Calculated properties

crystal, space group, system, theory, remark, theoretical band gap [eV], measured
Zr2Sn3S5Se5, "Cm, #8", "2D form, 1-layer", rVV10, doubtful: the gap is so narrow that the bands may be crossed or inverted, 0.0, -
Sn4Ge4SeSTe6, Pm, -, HSE06 hybrid DFT, -, 0.4, -
Ba3Lu4O9, R3, -, HSE06 hybrid DFT, -, 5.1, "band gap 5.64 eV (powder, diffuse reflectance)"
antifluorite K2Po, -, "(111) surface plane, 4.8-Å-thick slab", HSE06 hybrid DFT, -, 2.2, -
KScTi2O6, "C2/c, #15", -, HSE06 hybrid DFT, -, 5.1, -
Ir2O2F3, "C2/c, #15", "(001) surface plane, 13.6-Å-thick slab", HSE06 hybrid DFT, -, 0.0, -
Ta3Ru2Al, "P4/mmm, #123", "(110) surface plane, 8.4-Å-thick slab", HSE06 hybrid DFT, -, 0.0, -
TaMo4Se10, "P1, #1", -, r2SCAN meta-GGA, -, 0.0, -
Ga2AlB2P5, Cm, "(010) surface, 3.5 Å film", HSE06 hybrid DFT, -, 2.4, -
Pb4S2SeTe, "R-3m, #166", "(10-10) surface plane, 6.2-Å-thick slab", HSE12, -, 0.9, -
Pd2Si, P4/nmm, "(100) surface, 5.6 Å film", DFT-LDA, -, 0.0, "bulk Pd2Si (P-62m): band gap 0 eV (a metal, no gap)"
MgScZrIr, "F-43m, #216", "(110) surface plane, 14.1-Å-thick slab", r2SCAN+D3(BJ)-ATM, -, 0.0, -
CaMgS2, "Cmcm, #63", "(001) surface plane, 10.9-Å-thick slab", HSE06 hybrid DFT, -, 4.1, -
CuHg2GaTeS3, Cm, -, TM, -, 0.0, -
Ti4C, "R-3m, #166", -, vdW-DF-cx, -, 0.0, -
Mn2Se3, R-3, -, HSE06 hybrid DFT, -, 0.0, -
TaNi3, -, "thin (0001)-oriented layer, around 13 angstroms thick, outermost nickel swapped out for cobalt", DFT (PBEsol), -, 0.0, -
MoCo5, P-62m, "(10-10) surface, 7.5 Å film", HSE06 hybrid DFT, -, 0.0, -
TaCu5, "P4/mmm, #123", "(110) surface plane, 5.7-Å-thick slab", HSE06 hybrid DFT, -, 0.0, -
Sr2IrRh3, R-3m, -, DFT (PBEsol), -, 0.0, -
FeTi2Si2, "P4/mbm, #127", "(100) surface plane, 9.0-Å-thick slab", r2SCAN+rVV10, doubtful, 0.0, -
Ba3La6Co2Cu, "P-31m, #162", -, HSE06 hybrid DFT, -, 0.0, -
SnSiAs2S2, "P1, #1", -, HSE06+D3, -, 1.7, -
TaNbZn6, "Pmm2, #25", -, HSE06 hybrid DFT, -, 0.0, -
HfTiInN, "P-3m1, #164", "(10-10) surface plane, 8.2-Å-thick slab", DFT (PBEsol), -, 0.0, -
Sc2Au3Ag, P4mm, -, DFT (PBEsol), -, 0.0, -
In5NP2As2, "Cm, #8", "(010) surface plane, 8.2-Å-thick slab", HSE06 hybrid DFT, -, 1.5, -
Hf3C2, "R-3m, #166", "(11-20) surface plane, 6.5-Å-thick slab", HSE06 hybrid DFT, -, 0.0, -
HfZrI3BrCl2, P1, -, rev-vdW-DF2, -, 0.0, -
Mn7FePd6Ni2, "C2, #5", -, r2SCAN meta-GGA, not the ground state; doubtful: it relaxed to a cell whose proportions differ from the given one's by over 8%, 0.0, -
Cs2PbBr4, C2/m, "(100) surface, 6.2 Å film", HSE06 hybrid DFT, -, 3.9, -
HfIrCuAl, "F-43m, #216", "(110) surface plane, 4.4-Å-thick slab", r2SCAN meta-GGA, -, 0.0, -